Calculated properties

PW91 run on BYNO [Fm-3m], (110) face, 6.0 Å film finished: theoretical E_g = 2.69 eV [observed: bulk Ba2YNbO6 (Fm-3m): band gap 3.8 eV (powder, diffuse reflectance)]
HSE06@PBE run on TeSe2 [C2] finished: theoretical E_g = 1.03 eV
HSEsol run on Ba4SnPb3S8 [P1] finished: theoretical E_g = 1.96 eV
PBE+D3 run on CdGeCl6 [R3], sheet, 2 layers finished: theoretical E_g = 2.50 eV
GW (G₀W₀@PBEsol) run on Ga2AsBr [Pmn21] finished: theoretical E_g = 1.24 eV
DFT (LDA) run on TiCoSi [Pnma] finished: theoretical E_g = 0.00 eV
r2SCAN+D3(BJ)-ATM run on rutile germanium dioxide [P4_2/mnm], (101) face, 12.1 Å film finished: theoretical E_g = 2.46 eV [observed: bulk GeO2 (rutile, P42/mnm): band gap 4.68 eV (10 K, optical absorption)]
HSE06@PBE run on tungsten dichloride dioxide [Pmc2_1], nanosheet, 1 layer finished: theoretical E_g = 3.32 eV [observed: bulk WO2Cl2 (Cc): band gap 2.8 eV (UV-vis diffuse reflectance)]